Calculations on YB6 (Pm-3m) (+2% uniaxial strain along [111]) with DFT (r2SCAN) yield a volume per atom of 9.8 Å³ per atom.
With DFT (r2SCAN), we obtain for TlFeCl6 (R-3) a volume per atom of 23.8 Å³ per atom.
With DFT-PBEsol, we obtain for Sr2GeO4 (Fddd) (+1.6% uniaxial strain along [100]) a strain energy per atom of 1.349 meV atom⁻¹ and a uniaxial stress (+ tensile, − compressive) of 1.830 GPa.
Calculations on cubic Pb₂CrReO₆ (#225) with PET-OMat-S (machine-learned potential) yield a volume per atom of 12.7 Å³ per atom.
With MACE-MPA-0 (machine-learned potential), we obtain for cubic BaAlBr₆ (#225) a volume per atom of 47.7 Å³ per atom.
Calculations on monoclinic SrSn₂NiF₈ (#10) with hybrid DFT (HSE06) (remark: doubtful: it includes the strain energy of another functional's geometry) yield a formation energy of -2.65 eV per atom.
With DFT-PBEsol, we obtain for Co2Rh3NiAl6 (Pm) a volume per atom of 12.3 Å³ per atom.
Calculations on oxammite (C₂H₁₀N₂O₅) (P = 4 GPa) with TASK yield an average electron effective mass of 2.00 m_e.
Calculations on cubic Mg₂Cu (#225) with DFT-PBEsol yield an elastic modulus C44 of 9.65 GPa, a ν_H of 0.370, a polycrystalline P-wave velocity of 4.651 km/s, a transverse acoustic velocity v_T in polycrystalline form of 2.111 km/s and an elastic Debye temperature θ_D of 261.0 K.
Calculations on orthorhombic C₃H₇NO₂Se (#19) with HSE06+D3(BJ) (remark: doubtful) yield a direction-averaged hole mass m_h (harmonic mean) of 6.789 m_e.
Calculations on triclinic C₄H₆N₂O₄ (#2) (P = 3 GPa) with r2SCAN+D3(BJ) yield a lattice parameter a of 5.225 Å, a b-axis lattice constant of 6.843 Å, a c of 7.795 Å, a density of 1.960 g/cm3, a mean distance to the closest neighbouring atom of 1.130 Å and a smallest first-neighbour distance of carbon of 1.082 Å. As measured, C4H6N2O4 (P-1) has a = 5.503, b = 7.058, c = 8.272 Å (single crystal, 150 K, single-crystal X-ray diffraction, on the paper's own axes).
Calculations on orthorhombic Ti₄Ir₂Si₃Ge (#71) with hybrid DFT (HSE06) yield an average DOS within approximately ±0.4 eV of the Fermi level of 0.307 states/eV per atom.
Calculations on PbSiP2 (P3m1) with optB88-vdW yield a volume per atom of 27.2 Å³ per atom.
With DFT-PBEsol, we obtain for Cd3Hg3SSe5 (Cm) a volume per atom of 27.9 Å³ per atom.
With r2SCAN-L, we obtain for trigonal BaSrRh₂O₆ (#156) (biaxial ε_∥ = +3.6%, (0001) plane) an average DOS within approximately ±0.2 eV of the Fermi level of 0.635 states/eV per atom, a strain energy per atom of 15.07 meV atom⁻¹ and an average in-plane stress (tensile positive) of 4.728 GPa.
With SevenNet-l3i5 (machine-learned potential), we obtain for tetragonal TiCoNi₂ (#123) (biaxial ε_∥ = -1%, (001) plane) a strain energy per atom of 1.987 meV atom⁻¹ and an average in-plane stress (tensile positive) of -2.795 GPa.
Calculations on orthorhombic Pt₅PdCo₆ (#71) (biaxial ε_∥ = +2.4%, (001) plane) with EAM (force field) yield a volume per atom of 13.1 Å³ per atom.
Calculations on MnSnSe4 (P2/m) (spins up-down-up-down) with HISS yield a net magnetic moment μ of 0.02 μB per atom.
With hybrid DFT (HSE06), we obtain for Ba2OsN2 (I4/mmm) an average electron effective mass of 0.22 m_e.
Calculations on post-perovskite CaPtO₃ with GLLB-SC yield a direction-averaged hole mass m_h (harmonic mean) of 2.246 m_e.
With DFT (r2SCAN), we obtain for rhombohedral YLuO₃ (#167) a formation energy of -3.72 eV per atom.
With HSE06+D3, we obtain for trigonal Hf₄SnS₃Se₇ (#156) (uniaxial [1-100] strain of -1.6%) a volume per atom of 24.6 Å³ per atom.
Calculations on Y3Ni (Cmcm) with N12 yield an average DOS within approximately ±0.2 eV of the Fermi level of 1.585 states/eV per atom.
Calculations on tetragonal NiSbO₄ (#109) with MACE-MPA-0 (machine-learned potential) yield a polycrystalline shear modulus in the Voigt-Reuss-Hill approximation of 73.65 GPa, a polycrystalline Young's modulus (Hill) of 189.4 GPa, an elastic modulus C11 of 266.3 GPa, an elastic modulus C12 of 18.00 GPa, an elastic modulus C13 of 122.2 GPa and an elastic modulus C33 of 334.0 GPa.